monoclinic TlMgCuS$_2$ (space group P2/c), at 1.5 GPa by DFT (r2SCAN) => calculated smallest valence-to-conduction band gap at the same k-point 1.892 eV
2H-ScCuO2 (space group P63/mmc), -2% uniaxial strain along [1-100] by HSE12 => calculated smallest valence-to-conduction band gap at the same k-point 4.188 eV; vs experimental value: unstrained ScCuO2 (3-layer polytype, R-3m): optical gap 3.88 eV (powder, UV-vis absorption spectra)
rhombohedral KGeAs (space group R3m) by hybrid DFT (HSE06) => calculated smallest valence-to-conduction band gap at the same k-point 1.027 eV
ordered GeS0.25Se0.25Te0.5 (space group R3m) by HISS => calculated smallest valence-to-conduction band gap at the same k-point 1.119 eV
HfZr2PbO8 (space group I-42m) by r²SCANh => calculated smallest valence-to-conduction band gap at the same k-point 3.455 eV
trigonal lithium hexafluorogermanate (space group P-31m) by RS-DDH => calculated smallest valence-to-conduction band gap at the same k-point 11.78 eV
hexagonal FrYS$_2$ (space group P6$_3$/mmc) by HSEsol => calculated smallest valence-to-conduction band gap at the same k-point 3.309 eV
Heusler ZrRu$_2$Sn, (001) plane strained biaxially by -1% by hybrid DFT (HSE06) (remark: doubtful) => calculated smallest valence-to-conduction band gap at the same k-point 0.449 eV
CdSn3O4 (space group Amm2) by HLE17 => calculated smallest valence-to-conduction band gap at the same k-point 1.527 eV
α-GeTe (space group R3m), +2.25% shear strain between [0001] and [1-100] by HISS+SOC => calculated smallest valence-to-conduction band gap at the same k-point 1.196 eV, E(ε) − E(0) 1.366 meV atom⁻¹, shear stress τ 0.697 GPa
trigonal ordered ZnS$_{0.8}$Te$_{0.2}$ (space group P3m1) by DFT (r2SCAN) => calculated smallest valence-to-conduction band gap at the same k-point 0.675 eV
tetragonal gallium monoxide (space group I4/mmm) by M05-2X => calculated smallest valence-to-conduction band gap at the same k-point 5.973 eV
orthorhombic yttrium indium oxide, strained +2.25% in shear between [001] and [010] by SG4 => calculated smallest valence-to-conduction band gap at the same k-point 2.731 eV
Ag2CdGeSeSTe2 (space group Cm) by hybrid DFT (HSE06) => calculated smallest valence-to-conduction band gap at the same k-point 0.578 eV
trigonal LaAgCdAs$_2$ (space group P3m1), lattice parameters set to LaAgCdP$_2$ values by hybrid DFT (HSE06) => calculated smallest valence-to-conduction band gap at the same k-point 1.225 eV
orthorhombic GaAl$_2$Sb$_3$ (space group Imm2) by DFT (r2SCAN) => calculated smallest valence-to-conduction band gap at the same k-point 1.347 eV
NaAgCdSiS2Se2 (space group P1) by AM05 => calculated smallest valence-to-conduction band gap at the same k-point 1.462 eV
LaYO3 (space group P-3m1), -1% uniaxial strain along [0001] by hybrid DFT (HSE06) => calculated smallest valence-to-conduction band gap at the same k-point 5.453 eV
cubic cesium silver bismuth bromide (space group Fm-3m), (001) plane strained biaxially by +1% by DFT (PBEsol) => calculated smallest valence-to-conduction band gap at the same k-point 2.210 eV; vs experimental value: Cs2AgBiBr6 (Fm-3m): smallest direct gap 2.5 eV (film, optical absorption)
tetragonal InAl$_2$NAs$_2$ (space group I-4m2), (001) plane strained biaxially by +2% by TPSSh => calculated smallest valence-to-conduction band gap at the same k-point 0.479 eV
tetragonal magnesium boron nitride (space group P4/mmm), initialized in the P4/mmm phase by hybrid DFT (HSE06) => calculated smallest valence-to-conduction band gap at the same k-point 1.427 eV
monoclinic LaAlSeS (space group Pm) by LC-ωPBE+SOC => calculated smallest valence-to-conduction band gap at the same k-point 5.647 eV
orthorhombic Sc$_2$S$_2$Te (space group Immm) by DFT (PBEsol) => calculated smallest valence-to-conduction band gap at the same k-point 1.075 eV
monoclinic Sc$_2$InAl$_2$N$_5$ (space group C2/m), biaxially strained by +2% in the (001) plane, cell otherwise fixed by DFT (PBEsol) => calculated smallest valence-to-conduction band gap at the same k-point 1.941 eV